First-principles data

We ran WC on rhombohedral Ba₂GeMg₃ [#166] and found that its theoretical band gap is 0.0 eV.

We ran optB88-vdW on NiAs-type AlAs (biaxially strained by +1.2% in the (0001) plane) and found that its volume is 19 Å³/atom. In experiments on unstrained AlAs (F-43m), the volume is 22.67 Å³/atom (diffraction).

When tetragonal Cl₂Na [#139] is calculated with DD-RSH-CAM, the theoretical smallest direct gap is 7.150 eV.

We ran HSE06 on tetragonal CuIn₂O₄ [#130] (remark: not the ground state) and found that its formation energy is -1.3 eV/atom.

When monoclinic GeMg₄O₃S₂ [#8] is calculated with PBEsol (remark: without LO-TO splitting), the highest zone-center phonon frequency is 601 cm-1.

When orthorhombic AsNb₃P₂ [#43] is calculated with LDA, the volume is 16 Å³/atom.

When antiperovskite Ca₃OSn [#221] (-3% [111] uniaxial strain) is calculated with GAM, the volume is 23 Å³/atom. As measured, unstrained Ca3OSn (Pm-3m) has a volume of 22.59 Å³/atom (diffraction).

When tetragonal AlO₂Rb [#122] is calculated with r2SCAN+D3(BJ), the mean electron effective mass is 0.39 m_e.

When orthorhombic HfIr₄Ti₃Y₂ [#21] is calculated with PET-OMat-S (machine-learned potential), the formation energy is -0.8 eV/atom.

When 1T-ZrTe2 [P-3m1] (+3% uniaxial strain along [11-20], other dimensions held) is calculated with LDA (remark: without LO-TO splitting), the highest zone-center phonon frequency is 216 cm-1.

We ran PBEsol on orthorhombic BrF₃PdRb₂ [#38] (remark: doubtful) and found that its mean electron effective mass is 1.51 m_e.

We ran r2SCAN+D3(BJ)+SOC on HgSnAs2 [I-42d] and found that its volume is 28 Å³/atom.

When tetragonal AsCo₄Ni₄P₃ [#107] (pressure: 5 GPa) is calculated with HSE06, the density of states within about 0.4 eV of the Fermi level is 0.188 states/eV per atom.

When monoclinic C₄Si₃V [#8] is calculated with r2SCAN, the volume is 11 Å³/atom.

When orthorhombic CN [#58] (biaxially strained by +1.6% in the (010) plane) is calculated with MACE-MPA-0 (machine-learned potential), the volume is 6 Å³/atom.

We ran LAK on monoclinic Cl₂HgO₂Sr₂ [#12] (remark: doubtful) and found that its hole mass (harmonic mean over directions) is 3.258 m_e.

We ran PBEsol on rhombohedral CaMgSe₂ [#166] and found that its volume is 23 Å³/atom.

When monoclinic CuF₃ [#12] (biaxially strained by -2.4% in the (001) plane) is calculated with mTASK, the largest spin moment on one atom is 1.123 μB.

When rhombohedral BiCl₆Cu₂K [#148] is calculated with r2SCAN, the lattice constant a is 6.889 Å, the lattice constant c is 21.10 Å, the density is 3.377 g/cm³, the mean distance to the nearest neighbour is 2.362 Å and the mean distance from Cu to its 3 nearest neighbours is 2.221 Å.

We ran SevenNet-0 (machine-learned potential) on orthorhombic HfSc₂Te₄ [#65] (biaxially strained by +2% in the (001) plane) and found that its volume is 29 Å³/atom.

When monoclinic AlIn₂NP₂ [#8] is calculated with HSE06, the theoretical smallest direct gap is 0.911 eV.

We ran r2SCAN on orthorhombic BeCd₂Te₅Zn₂ [#44] and found that its formation energy is -0.5 eV/atom.

When monoclinic Si₂Sn [#12] is calculated with r2SCAN, the bulk modulus is 74 GPa.

We ran HSE06 on tetragonal AsKZn [#129] (remark: doubtful: two programs disagree under PBEsol) and found that its lattice constant c is 7.872 Å.

We ran r2SCAN on rhombohedral CdHg₂Se₅Zn₂ [#160] (biaxially strained by +1.2% in the (0001) plane) and found that its theoretical band gap is 0.3 eV.

When tetragonal AgCu₅ [#123] (+1.5% [110] uniaxial strain) is calculated with LDA, the volume is 12 Å³/atom.

When cubic Pt₃V [#221] (+1.5% [001] uniaxial strain) is calculated with MEAM (force field) (remark: without LO-TO splitting), the highest zone-center phonon frequency is 254 cm-1.

We ran r2SCAN on rhombohedral Cu₄P₂Sr [#166] and found that its density is 6.129 g/cm³, its mean distance to the nearest neighbour is 2.449 Å, its lattice constant a is 4.032 Å, its lattice constant c is 23.31 Å and its mean distance from the P site to its 10 nearest neighbours is 2.673 Å.

We ran PBEsol on tetragonal C₄GeSi₃Ta₂ [#119] (biaxially strained by -4.5% in the (110) plane) (remark: without LO-TO splitting) and found that its highest zone-center phonon frequency is 793 cm-1.

We ran r2SCAN on rhombohedral Mo₂V₃ [#166] (-0.75% [0001] uniaxial strain) and found that its density of states within about 0.2 eV of the Fermi level is 0.860 states/eV per atom, its energy relative to the unstrained cell is 0.482 meV/atom and its uniaxial stress, positive in tension is -1.021 GPa.

When orthorhombic Ta₃W₅ [#65] is calculated with PET-OMat-S (machine-learned potential), the formation energy is -0.1 eV/atom.

When trigonal Au₂MgPd₃ [#164] is calculated with PET-OMat-S (machine-learned potential), the lowest optical phonon at the zone centre (negative if imaginary) is 69.35 cm⁻¹.